DFT results

Compound & Symmetry & System & Method & Remark & Result & measured \\
\hline
SnSi2Ge3 & Cm & neutral Si-on-Ge antisite (next to 1 Ge, 1 Si and 2 Sn), 36-atom cell & PW91 & - & calculated widest gap near the Fermi level 0.268 eV; calculated gap between filled and empty levels 0.268 eV & - \\
BST 50/50 & #38 & neutral V$_{O}$ (site 2 of 4), supercell of 30 atoms & HSE06 hybrid DFT & doubtful: the moment doesn't fit the electron count, so bands are partly filled on this k-mesh & calculated widest gap near the Fermi level 2.646 eV; calculated gap between filled and empty levels 0.000 eV; net spin moment of the cell 1.5 μB; largest spin moment on one atom 0.249 μB & BaSrTi2O6 (alloy, Pm-3m): band gap = 3.46 eV (film, optical absorption edge) \\
Mg$_2$GeSiO$_6$ & #146 & neutral Si$_{Mg}$ (site 2 of 2), supercell of 40 atoms & PBEsol0 & doubtful & calculated widest gap near the Fermi level 3.787 eV & - \\
rock salt rubidium hydride & - & - & HSE06@PBE & - & calculated widest gap near the Fermi level 3.874 eV; calculated gap between filled and empty levels 3.874 eV & band gap = 4.91 eV (powder, optical transmission) \\
caesium chloride & #221 & - & PBE+D3 & - & calculated widest gap near the Fermi level 5.241 eV; calculated gap between filled and empty levels 5.241 eV & band gap = 8.3 eV \\
Zr3SiO8 & P-43m & - & WC & - & calculated widest gap near the Fermi level 3.939 eV; calculated gap between filled and empty levels 3.939 eV & - \\
stannic selenide & - & Bi$_{Sn}$ in a sheet, x_Bi = 14.3% & HSE03 & - & calculated widest gap near the Fermi level 0.942 eV; calculated gap between filled and empty levels 0.215 eV; net spin moment of the cell 1 μB; largest spin moment on one atom 0.089 μB & - \\
Sr$_3$AlAs$_3$ & #64 & Ga$_{Al}$, on 1 of 4 sublattice sites & HSE06@PBE & - & calculated widest gap near the Fermi level 1.506 eV; calculated gap between filled and empty levels 1.506 eV & - \\
hafnium titanate & #11 & neutral V$_{Hf}$, supercell of 24 atoms & r2SCAN meta-GGA & - & calculated widest gap near the Fermi level 2.725 eV; calculated gap between filled and empty levels 2.725 eV & HfTiO4 (orthorhombic, Pbcn): optical gap = 3.42 eV (nanostructure, nanocrystalline sputtered film, allowed indirect transition, optical transmission) \\
CuAu-ordered copper indium selenide & - & - & B3LYP & - & calculated widest gap near the Fermi level 0.937 eV; calculated gap between filled and empty levels 0.937 eV & CuInSe2 (chalcopyrite, I-42d): band gap = 1.04 eV (single crystal, 300 K, spectroscopic ellipsometry) \\
Na$_3$BiO$_4$ & #13 & Sn$_{Bi}$, on 1 of 4 sublattice sites & GGA-PBEsol & - & calculated widest gap near the Fermi level 1.635 eV; calculated gap between filled and empty levels 0.000 eV & undoped Na3BiO4 (monoclinic, P2/c): band gap = 2.61 eV (powder) \\
W$_4$SSe$_7$ & #156 & - & GFN1-xTB (tight binding) & - & calculated widest gap near the Fermi level 1.134 eV; calculated gap between filled and empty levels 1.134 eV & - \\
4H-SiC & P63mc & under -1.5% of biaxial strain in the (0001) plane & r2SCAN meta-GGA & - & calculated widest gap near the Fermi level 2.455 eV; calculated gap between filled and empty levels 2.455 eV & unstrained SiC (4H polytype, P63mc): band gap = 3.26 eV \\
KCrAs$_2$S$_7$ & #5 & Br$_{S}$ (site 1 of 4), on 1 of 21 sublattice sites & r²SCAN+rVV10 & - & calculated widest gap near the Fermi level 0.394 eV; calculated gap between filled and empty levels 0.000 eV & - \\
Zn$_6$S$_2$Se$_3$Te & #156 & neutral V$_{S}$ (site 1 of 2), supercell of 36 atoms & GGA-PBEsol & doubtful & calculated widest gap near the Fermi level 0.366 eV & - \\
gallium mononitride & #36 & Eu$_{Ga}$, -1.2% equibiaxial strain parallel to (11$\bar{2}$0), Eu doping level 25% & HSE06 hybrid DFT & - & calculated widest gap near the Fermi level 1.746 eV; calculated gap between filled and empty levels 1.746 eV; net spin moment of the cell 6 μB; largest spin moment on one atom 5.935 μB & undoped GaN (P63mc): band gap = 3.34 eV \\